DFT results

optB86b-vdW predicts that UIr2Ge2 [I4/mmm] (+2% biaxial strain in the (001) plane) (remark: not the ground state) has an average DOS within approximately ±0.2 eV of the Fermi level of 1.582 states/eV per atom, a spin polarization near EF of 66.61 % and a maximum site-projected spin moment of 2.059 μB.
r2SCAN predicts that hexagonal In2SbAs [#187] (4 GPa) has a relative volume change of -5.563 %.
PET-OMat-S (machine-learned potential) predicts that tetragonal ScTiCu2 [#123] has a mean atomic volume of 15.9 Å³/atom.
rVV10 predicts that trigonal TaW2S2Se4 [#156] (1 GPa) has an average DOS within approximately ±0.2 eV of the Fermi level of 0.342 states/eV per atom.
PBEsol gives cubic TiTaFePt [#216] a minimum optical phonon frequency ω_min at the Γ point (imaginary modes negative) of 108.5 cm-1.
PBEsol gives rhombohedral Nb3Mo3SnGe [#146] an average DOS within approximately ±0.2 eV of the Fermi level of 0.403 states/eV per atom, a polycrystalline shear modulus in the Voigt-Reuss-Hill approximation of 108.2 GPa, an aggregate Young's modulus Y (VRH) of 278.1 GPa, a single-crystal elastic constant C11 of 354.9 GPa, a single-crystal elastic constant C12 of 139.8 GPa and a single-crystal elastic constant C13 of 151.9 GPa.
BEEF-vdW predicts that monoclinic Co2Sn3 [#12] (remark: doubtful: it includes the strain energy of another functional's geometry) has an energy per atom referenced to the P63/mmc structure of 77.99 meV atom⁻¹.
PBEsol gives rhombohedral CoPd5 [#155] (3 GPa) a cell length a of 4.662 Å, a cell parameter along the c axis of 13.25 Å, a calculated density of 11.80 g cm⁻³, a mean NN distance of 2.684 Å, a min. Co–1NN distance of 2.692 Å and a longest center-to-vertex distance in the Co coordination polyhedron of 2.696 Å.
PBEsol gives TiPdHg2 [P4/mmm] (remark: not the ground state) an average DOS within approximately ±0.2 eV of the Fermi level of 1.072 states/eV per atom, a spin polarization near EF of 27.77 % and a maximum site-projected spin moment of 0.987 μB.
r2SCAN predicts that tetragonal Zr3Ru2Pt [#123] (+1% (001) biaxial strain) has a relative change in the (001) interplanar spacing of -1.367 %.
PBEsol+DMFT gives tetragonal NbMo2O6 [#136] (+1.5% (100) biaxial strain) a long-time d-shell moment in the paramagnet (maximum over sites) of 0.386 μB, a max. instantaneous d moment of 1.688 μB and a quasi-particle mass in units of the bare band mass of 1.554.
r2SCAN predicts that Zr3VMoC5 [Cm] has a ΔEf of -0.66 eV per atom.
PBEsol+U predicts that trigonal Ru2IrO6 [#164] has an average DOS within approximately ±0.2 eV of the Fermi level of 0.356 states/eV per atom.
r2SCAN+D3(BJ) gives hexagonal Pd2Sn3 [#194] (-3% (10-10) biaxial strain) a mean atomic volume of 20.7 Å³/atom.
N12 predicts that orthorhombic tridymite (SiO2) [#20] ([001], [100] shear strain component = +3.6%) has a strain energy per atom of 1.236 meV atom⁻¹ and a τ of 1.077 GPa.
LDA gives rhombohedral Cu2MoCl6 [#148] (-0.75% (0001) biaxial strain) a net magnetic moment μ of 0.22 μB/atom.
r2SCAN gives hexagonal CaNi3Si2 [#191] an average DOS within approximately ±0.2 eV of the Fermi level of 0.598 states/eV per atom.
MS2 gives tetragonal Cs2HI [#127] (+0.5% (001) biaxial strain) a calculated energy band gap of 3.39 eV.
MS2 gives rhombohedral Sn2LaTaO6 [#148] (remark: doubtful: it includes the strain energy of another functional's geometry) a ΔEf of -2.29 eV per atom.
PBEsol gives Au2CdSiS3Se [Cm] a minimum optical phonon frequency ω_min at the Γ point (imaginary modes negative) of 28.29 cm-1, an absorption edge at α = 10 μm⁻¹ of 2.010 eV, an optical reflectance for 589 nm light of 33.95 %, a refractive index at 589 nm of 3.707, a refractive index at 193 nm of 2.037 and an imaginary part of the refractive index at 193 nm of 1.805.
r2SCAN predicts that tetragonal Pt2Si [#139] (+1.2% (100) biaxial strain) has an average DOS within approximately ±0.2 eV of the Fermi level of 0.233 states/eV per atom, an average Fermi velocity of 11.44 10⁵ m/s, a strain energy per atom of 3.439 meV atom⁻¹ and a ⟨σ∥⟩ (tension positive) of 2.824 GPa.
OFR2 gives SrCaAu2Al2 [P-3m1] a mean atomic volume of 23.1 Å³/atom.
GLLB-SC predicts that triclinic HgGaCl4 [#2] (1 GPa) has a calculated energy band gap of 4.38 eV.
BEEF-vdW predicts that monoclinic FeAuBi4 [#10] has a mean atomic volume of 27.9 Å³/atom.
LDA predicts that rhombohedral Y2ScAlO6 [#148] (uniaxial [0001] strain of +1.6%, laterally clamped) has a strain energy per atom of 2.256 meV atom⁻¹ and an applied uniaxial stress (σ > 0 for tension) of 4.081 GPa.
MACE-MPA-0 (machine-learned potential) gives Ba4Pd [Fdd2] a minimum optical phonon frequency ω_min at the Γ point (imaginary modes negative) of 29.62 cm-1.
r2SCAN gives orthorhombic Re3Fe3Ga2 [#47] (keeping the Mn3Fe3Ga2 lattice) an average DOS within approximately ±0.2 eV of the Fermi level of 0.679 states/eV per atom, a spin polarization near EF of 12.02 % and a maximum site-projected spin moment of 2.428 μB.
N12 gives NaTaF3 [Imma] (remark: doubtful: a missing or small moment may come from starting with too little spin, or none) an average DOS within approximately ±0.2 eV of the Fermi level of 0.353 states/eV per atom.
r2SCAN+D3(BJ) gives W3MoSe6Te2 [Pmm2] (+2.25% shear strain between [010] and [001]) a mean NN distance of 2.560 Å, a min. Se–1NN distance of 2.520 Å and a longest center-to-vertex distance in the Se coordination polyhedron of 2.546 Å.
r2SCAN predicts that LiCo2SbSe4 [I-42m] has an average DOS within approximately ±0.2 eV of the Fermi level of 0.830 states/eV per atom.
PBEsol predicts that rhombohedral La2Mn17 [#166] (remark: doubtful) has a calculated density of 8.202 g cm⁻³, a mean NN distance of 2.400 Å, a cell length a of 8.610 Å, a cell parameter along the c axis of 11.46 Å and a mean first-shell distance ⟨R⟩ for the Mn site of 2.501 Å.
rev-vdW-DF2 predicts that ZrPd3 [Pm-3m] has a mean atomic volume of 16.1 Å³/atom. In experiments on ZrPd3 (P63/mmc), the volume is 15.74 Å³/atom (diffraction).